Simulation summary

Crystal	Space group	System	measured	Functional	Remark	Result
WCo3	Pm-3m	-	-	DFT (PBE)	-	magnetization M 0.19 μB per atom
InBN2	#115	-	-	DFT (PBE)	-	lowest optical phonon frequency at Γ (imaginary shown as negative) 242.3 1/cm
Nb2TaRu3	#123	-	-	rVV10	doubtful: it includes the strain energy of another functional's geometry	heat of formation -0.25 eV atom⁻¹
Zn2TeSe	P-4m2	-	-	DFT (PBE)	-	mean atomic volume 26.5 Å^3/atom
Pb2HfTiO6	#123	-	-	DFT (LDA)	-	crystal density 9.618 g/cm^3; ⟨dNN⟩ 2.120 Å; unit-cell edge length a 4.007 Å; unit-cell parameter c 7.924 Å; average of the 6 shortest interatomic distances from the Ti site 1.967 Å
Ge2SeCTe5	#156	-	-	DFT (PBE)	doubtful	D(E) averaged from about 0.2 eV below to about 0.2 eV above EF 0.197 states/eV per atom
Sb5GaN4As2	P31m	-	-	SevenNet-0 (machine-learned potential)	-	lowest optical phonon frequency at Γ (imaginary shown as negative) -35.87 1/cm
CdHgS2	#115	-	-	PET-MAD-S 1.6 (machine-learned potential)	-	compression modulus 57 GPa
MnZn4S5	#156	shear strain of +1.5% between the [0001] and [1-100] directions	-	DFT (PBE)	-	largest local magnetic moment (spin contribution) 4.198 Bohr magnetons; E(ε) − E(0) 0.339 meV atom⁻¹; shearing stress 0.351 GPa
WMo	#166	-	-	DFT (PBE)	-	crystal density 14.20 g/cm^3; ⟨dNN⟩ 2.723 Å; unit-cell edge length a 2.997 Å; unit-cell parameter c 12.62 Å; minimum pair distance r_min around W sites 2.723 Å
Sn3Ge2Si9	#160	-	-	DFT (PBE)	-	mean atomic volume 23.7 Å^3/atom
Nb3MoCrN5	#156	-	-	DFT (PBEsol)	-	D(E) averaged from about 0.2 eV below to about 0.2 eV above EF 0.445 states/eV per atom
HfSiGe2	#160	-	-	PET-MAD-S 1.6 (machine-learned potential)	-	elastic stiffness c11 80.33 GPa; elastic stiffness c12 39.22 GPa; elastic stiffness c13 56.76 GPa; elastic stiffness c33 137.3 GPa; elastic stiffness c44 -22.28 GPa
L12 PtCu3	-	-	-	DFT (PBE)	without LO-TO splitting	highest phonon wavenumber at q = 0 (without LO–TO splitting) 221 1/cm
InAlN2	#8	under uniaxial strain of +3.6% in the [010] direction	-	DFT (r2SCAN)	-	mean atomic volume 13.0 Å^3/atom
B3 HfN	-	-	HfN (Fm-3m): volume = 11.53 Å³/atom (diffraction)	PET-OMat-S (machine-learned potential)	-	mean atomic volume 14.8 Å^3/atom
PbB2GeO6	R-3	-	-	HSE06@PBE	-	computed minimum direct band gap 5.814 eV
Ga6P2As3Sb	#8	-	-	SevenNet-l3i5 (machine-learned potential)	-	mean atomic volume 23.6 Å^3/atom
hexagonal GaN	-	(0001)-plane biaxial strain: +1%	unstrained GaN (P63mc): electron mass = 0.21 m_e	DFT (PBE)	-	average electron effective mass 0.15 m₀
CoAl	#8	(010)-plane biaxial strain: -2%	-	SevenNet-0 (machine-learned potential)	doubtful: it relaxed to a cell whose proportions differ from the given one's by over 8%	mean atomic volume 12.0 Å^3/atom
Ge2SbScTe5	#156	-	-	rVV10	-	unit-cell edge length a 4.268 Å; unit-cell parameter c 17.19 Å; crystal density 5.817 g/cm^3; ⟨dNN⟩ 2.951 Å; minimum first-shell coordination distance d_min of Te 2.916 Å; maximum distance from Te to its first-shell neighbors 3.162 Å
cubic Ba2YTaO6	-	-	band gap = 4.6 eV (powder, diffuse reflectance)	HSE06@PBE	-	computed minimum direct band gap 5.160 eV
MnFeNi2	#47	-3.6% equibiaxial strain in (001), other strain components zero	-	DFT (PBEsol)	-	D(E) averaged from about 0.4 eV below to about 0.4 eV above EF 1.015 states/eV per atom; largest local magnetic moment (spin contribution) 2.434 Bohr magnetons; E(ε) − E(0) 48.30 meV atom⁻¹; half-trace of the in-plane stress tensor (compression negative) -21.57 GPa
Ba3SnI8	#156	-	-	DFT (r2SCAN)	doubtful: it includes the strain energy of another functional's geometry	heat of formation -1.78 eV atom⁻¹